DFT results

## monoclinic Ge4Si (C2/m, monoclinic), +1.6% biaxial strain in the (100) plane
GFN1-xTB (tight binding) results
volume: 24.3 Å³ per atom

## Sr3AlAs3 (Cmce), -3% uniaxial strain along [100]
PBE results
volume: 28.8 Å³ per atom
measured: unstrained Sr3AlAs3 (Cmce): volume = 28.48 Å³/atom (200 K, diffraction)

## orthorhombic W4Mo3 (Fmm2, orthorhombic), -2% uniaxial strain along [010]
rSCAN results
volume: 15.7 Å³ per atom

## orthorhombic W3Mo5N8 (Pmm2, orthorhombic), Pmm2 order with 44% unlike pairs
PET-OMat-S (machine-learned potential) results
volume: 10.2 Å³ per atom

## tetragonal Ce2SnSiO8 (I-4m2, tetragonal), +2% biaxial strain in the (110) plane
SevenNet-0 (machine-learned potential) results
volume: 14.4 Å³ per atom

## In3Ga2AlP6 (Cm), -1% uniaxial strain along [100]
r2SCAN results
volume: 22.8 Å³ per atom

## Ga2Al2N3As (Pm)
PBEsol results
volume: 13.4 Å³ per atom

## orthorhombic Zr4NbN5 (Immm, orthorhombic)
PBEsol results
volume: 11.5 Å³ per atom

## SiGe (P63mc)
PBE results
volume: 21.9 Å³ per atom

## beta-Pb3P2O8
MACE-MPA-0 (machine-learned potential) results
volume: 14.3 Å³ per atom
measured: Pb3P2O8 (C2/c): volume = 15.05 Å³/atom (diffraction)

## WMoTe4 (Pmma), -1% uniaxial strain along [001]
rVV10 results
volume: 26.5 Å³ per atom

## WNb5 (P2/m)
PBEsol results
volume: 17.1 Å³ per atom

## Au2CuIn3Sn6 (Cm)
MACE-MPA-0 (machine-learned potential) results
volume: 26.3 Å³ per atom

## orthorhombic Nb4Zn3Ga6Si3 (Pmm2, orthorhombic)
PET-OMat-S (machine-learned potential) results
volume: 15.5 Å³ per atom

## cubic NiSi2 (Fm-3m, cubic)
PET-OMAD-S (machine-learned potential) results
volume: 13.1 Å³ per atom
measured: volume = 13.17 Å³/atom (diffraction)

## trigonal Hg2Zn2S3Se (P3m1, trigonal)
LDA results
volume: 22.3 Å³ per atom

## monoclinic HfTiI8 (P2, monoclinic), +1% uniaxial strain along [010]
PET-OMat-S+D3(BJ) (machine-learned potential) results
volume: 38.5 Å³ per atom

## trigonal Te (P3_121, trigonal), at 4.5 GPa
PBE+rVV10L results
volume: 30.0 Å³ per atom
measured: Te (P3121) at ambient pressure: volume = 33.99 Å³/atom (diffraction)

## tetragonal HfTiO4 (P4/mmm, tetragonal)
PBE results
volume: 10.2 Å³ per atom

## orthorhombic In2AlN3 (Cmc2_1, orthorhombic)
PBEsol results
volume: 13.5 Å³ per atom

## triclinic Hf2ZrSnO8 (P1, triclinic), +0.8% uniaxial strain along [001]
PET-OMat-S (machine-learned potential) results
volume: 12.0 Å³ per atom

## trigonal Ta4SSe7 (P3m1, trigonal)
LDA results
volume: 20.2 Å³ per atom

## trigonal Cs2Ni2Si2O7 (P-31m, trigonal)
PBE+U results
volume: 13.0 Å³ per atom

## rhombohedral W3Mo3Co7 (R3m, rhombohedral), +2% uniaxial strain along [0001]
PET-OMat-S (machine-learned potential) results
volume: 12.9 Å³ per atom